Computed values

MgCd3Hg2Se6 in No. 156 by HSE06 -> mass density 5.954 g/cm^3, mean nearest-neighbor separation 2.643 Å, cell length a 4.337 Å, c lattice constant 21.17 Å, average of the 4 shortest interatomic distances from the Se site 2.653 Å
Ru2CoAl4 in R-3m by r²SCAN -> mass density 6.200 g/cm^3, mean nearest-neighbor separation 2.503 Å, cell length a 4.144 Å, c lattice constant 19.93 Å, average of the 11 shortest interatomic distances from the Ru site 2.625 Å
Ba2InO3Cl in No. 129 by r²SCAN -> mass density 5.804 g/cm^3, mean nearest-neighbor separation 2.421 Å, cell length a 4.238 Å, c lattice constant 15.06 Å, average of the 5 shortest interatomic distances from the In site 2.137 Å
Li2AgPSeS3 in No. 8 by r²SCAN -> mass density 3.291 g/cm^3, mean nearest-neighbor separation 2.228 Å, cell length a 8.037 Å, b-axis lattice constant 7.998 Å, c lattice constant 6.490 Å, conventional unit-cell parameter β 127.5 degrees
SrMgMnPt2 in No. 119 by r²SCAN (remark: not the ground state) -> mass density 8.823 g/cm^3, mean nearest-neighbor separation 2.776 Å, cell length a 4.237 Å, c lattice constant 11.68 Å, average of the 4 shortest interatomic distances from the Mn site 2.651 Å
CuHg2GaS4 in I-4 by r²SCAN -> mass density 6.243 g/cm^3, mean nearest-neighbor separation 2.364 Å, cell length a 5.666 Å, c lattice constant 10.98 Å
rhombohedral scandium fluoride in No. 167 by PBEsol -> mass density 2.605 g/cm^3, mean nearest-neighbor separation 2.013 Å, cell length a 5.681 Å, c lattice constant 13.95 Å, mean Sc–neighbor distance (6 nearest neighbors) 2.013 Å; vs measured: density = 2.62 g/cm³
SrSiAs2 in No. 122 by HSE06 -> mass density 4.341 g/cm^3, mean nearest-neighbor separation 2.543 Å, cell length a 7.084 Å, c lattice constant 8.096 Å, average of the 4 shortest interatomic distances from the Sr site 3.140 Å
RuAs4 in P-1 by HSE06 -> mass density 7.092 g/cm^3, mean nearest-neighbor separation 2.410 Å, cell length a 5.037 Å, b-axis lattice constant 7.581 Å, c lattice constant 8.046 Å, mean As–neighbor distance (4 nearest neighbors) 2.456 Å
Pt2NiPdSi2 in P-4m2 by r²SCAN -> mass density 12.46 g/cm^3, mean nearest-neighbor separation 2.349 Å, mean Ni–neighbor distance (12 nearest neighbors) 2.628 Å, mean Pd–neighbor distance (12 nearest neighbors) 2.628 Å
W3Rh in No. 223 by r²SCAN -> mass density 17.61 g/cm^3, mean nearest-neighbor separation 2.563 Å, cell length a 4.978 Å, average of the 14 shortest interatomic distances from the W site 2.893 Å
HfPt2 in No. 139 by r²SCAN -> mass density 18.34 g/cm^3, mean nearest-neighbor separation 2.788 Å, cell length a 3.439 Å, c lattice constant 8.710 Å, average of the 12 shortest interatomic distances from the Hf site 2.935 Å
C2FNO in No. 2 by HSE06+D3 -> mass density 1.537 g/cm^3, mean nearest-neighbor separation 1.198 Å, cell length a 4.204 Å, b-axis lattice constant 5.885 Å, c lattice constant 6.783 Å, mean radius of the first coordination shell around the fluorine site 1.322 Å
Ag5AuZn4 in No. 5 by PBEsol -> mass density 10.68 g/cm^3, mean nearest-neighbor separation 2.691 Å, cell length a 4.626 Å, b-axis lattice constant 14.78 Å, c lattice constant 4.606 Å, conventional unit-cell parameter β 99.81 degrees
VTa2W3 in P4/mmm by r²SCAN -> mass density 16.63 g/cm^3, mean nearest-neighbor separation 2.735 Å, cell length a 3.179 Å, c lattice constant 9.524 Å, average of the 8 shortest interatomic distances from the V site 2.698 Å
NaLaHfSnO6 in No. 146 by PBEsol -> mass density 7.087 g/cm^3, mean nearest-neighbor separation 2.115 Å, cell length a 5.688 Å, mean Sn–neighbor distance (6 nearest neighbors) 2.061 Å, mean Hf–neighbor distance (6 nearest neighbors) 2.069 Å
BaB2ZrO6 in R-3 by r²SCAN -> mass density 4.372 g/cm^3, mean nearest-neighbor separation 1.586 Å, cell length a 5.183 Å, c lattice constant 16.95 Å, average of the 6 shortest interatomic distances from the Zr site 2.086 Å
ZnCdSe2 in P3m1, 3 + 3 superlattice by r²SCAN -> mass density 5.418 g/cm^3, mean nearest-neighbor separation 2.527 Å, cell length a 4.152 Å, c lattice constant 20.68 Å, mean Cd–neighbor distance (4 nearest neighbors) 2.620 Å, mean Zn–neighbor distance (4 nearest neighbors) 2.499 Å
Ti3SiN2 in No. 194 by r²SCAN -> mass density 4.890 g/cm^3, mean nearest-neighbor separation 2.188 Å, cell length a 2.971 Å, c lattice constant 17.75 Å, average of the 12 shortest interatomic distances from the Si site 2.807 Å
Mo3S2Se2Te2 in No. 156 by r2SCAN+rVV10 -> mass density 6.640 g/cm^3, mean nearest-neighbor separation 2.529 Å, cell length a 3.339 Å, c lattice constant 19.81 Å, average of the 6 shortest interatomic distances from the Mo site 2.569 Å
RuRhGa2 in No. 123 by r²SCAN -> mass density 10.58 g/cm^3, mean nearest-neighbor separation 2.597 Å, cell length a 4.229 Å, c lattice constant 3.015 Å, average of the 8 shortest interatomic distances from the Ga site 2.597 Å
hexagonal niobium diboride by PBEsol -> mass density 6.971 g/cm^3, mean nearest-neighbor separation 2.001 Å, cell length a 3.096 Å, c lattice constant 3.286 Å, average of the 12 shortest interatomic distances from the Nb site 2.428 Å; vs measured: density = 6.9 g/cm³, a = 3.11, c = 3.268 Å (powder, 300 K, X-ray diffraction)
MgHfIrGa in F-43m by r²SCAN -> mass density 11.94 g/cm^3, mean nearest-neighbor separation 2.759 Å, cell length a 6.371 Å, average of the 8 shortest interatomic distances from the Ga site 2.759 Å
RbCuO2 in No. 63 by r²SCAN -> mass density 3.869 g/cm^3, mean nearest-neighbor separation 2.065 Å, cell length a 4.839 Å, b-axis lattice constant 11.88 Å, c lattice constant 5.406 Å, average of the 6 shortest interatomic distances from the Rb site 2.907 Å; vs measured: a = 4.78, b = 12.02, c = 5.43 Å (diffraction, on the paper's own axes)
ZrIrGe in No. 189 by r²SCAN -> mass density 11.82 g/cm^3, mean nearest-neighbor separation 2.619 Å, cell length a 6.561 Å, c lattice constant 4.026 Å, average of the 12 shortest interatomic distances from the Ir site 2.859 Å
YNi2GeP in No. 107 by r²SCAN -> mass density 6.919 g/cm^3, mean nearest-neighbor separation 2.425 Å, cell length a 3.934 Å, c lattice constant 9.613 Å, average of the 4 shortest interatomic distances from the Ni site 2.297 Å
calcium metatantalate (CaTa2O6) in No. 12 by PBEsol -> mass density 6.697 g/cm^3, mean nearest-neighbor separation 1.929 Å, b-axis lattice constant 3.817 Å, c lattice constant 7.236 Å, conventional unit-cell parameter β 116.3 degrees, average of the 5 shortest interatomic distances from the Ta site 1.974 Å
ZrOSe in No. 129 by r²SCAN -> mass density 6.861 g/cm^3, mean nearest-neighbor separation 2.432 Å, cell length a 3.673 Å, c lattice constant 6.681 Å, average of the 13 shortest interatomic distances from the Se site 3.025 Å
CaInGaTe2S2 in P1 by r²SCAN -> mass density 4.266 g/cm^3, mean nearest-neighbor separation 2.478 Å, cell length a 6.403 Å, b-axis lattice constant 6.587 Å, c lattice constant 6.762 Å, average of the 4 shortest interatomic distances from the Ca site 3.036 Å
BaCaTiSe4 in P4/nbm by r²SCAN -> mass density 3.662 g/cm^3, mean nearest-neighbor separation 2.610 Å, cell length a 8.231 Å, c lattice constant 7.244 Å, average of the 4 shortest interatomic distances from the Ca site 2.845 Å
Cu2In4SbPTe4 in No. 21 by r²SCAN -> mass density 5.708 g/cm^3, mean nearest-neighbor separation 2.605 Å, cell length a 6.247 Å, b-axis lattice constant 18.64 Å, c lattice constant 6.243 Å, average of the 4 shortest interatomic distances from the P site 2.587 Å
hcp gallium by PBEsol -> mass density 6.471 g/cm^3, mean nearest-neighbor separation 2.875 Å, cell length a 2.875 Å, c lattice constant 5.000 Å, average of the 12 shortest interatomic distances from the Ga site 2.938 Å; vs measured: Ga (Cmce): density = 5.93 g/cm³ (293 K)